Computed values

TaCoIrAl₅ (P2), Pmm2 order by PBEsol -> V/N 14.2 Å³ per atom
ordered In₀.₇₅Ga₀.₂₅P (R3̄m) by PBEsol -> V/N 19.4 Å³ per atom
Cr₂NiAg (P4/mmm) by PBEsol -> V/N 12.7 Å³ per atom
BaCo2Ge (P63/mmc) by PBEsol -> V/N 20.5 Å³ per atom
Ni2Cu3 (Immm) by EAM (force field) -> V/N 11.5 Å³ per atom
CeAs₅ (P2₁/m) by PET-OMat-S (machine-learned potential) -> V/N 23.2 Å³ per atom
Ga7As6Sb (R3m), +2% biaxial strain in the (0001) plane by PET-OMat-S (machine-learned potential) -> V/N 25.5 Å³ per atom
In3AlGaP2As3 (Pm), -1.6% uniaxial strain along [001] by PBEsol -> V/N 24.7 Å³ per atom
AlSe (Fm-3m) by r²SCAN -> V/N 20.1 Å³ per atom
ordered PbCd₃S₃.₅Se₀.₅ (P3m1) by SevenNet-0 (machine-learned potential) -> V/N 28.7 Å³ per atom
ordered LuAs₀.₂₅P₀.₇₅ (Pm3̄m) by PBEsol -> V/N 20.7 Å³ per atom
CCl₃F₃Si (C2/m) by HSE06+D3 -> V/N 22.0 Å³ per atom; vs measured: volume = 21.24 Å³/atom (diffraction)
U2Mn (P6/mmm) by MS1 (remark: doubtful) -> V/N 16.0 Å³ per atom
Ba₄SnBr₁₀ (I4/m) by GAM -> V/N 39.3 Å³ per atom
C40 TiSi₂ by r2SCAN+SOC -> V/N 14.0 Å³ per atom; vs measured: TiSi2 (Fddd): volume = 14.14 Å³/atom (diffraction)
Ca₃Cu₂Cd₂P₄ (P3̄m1) by r²SCAN -> V/N 20.1 Å³ per atom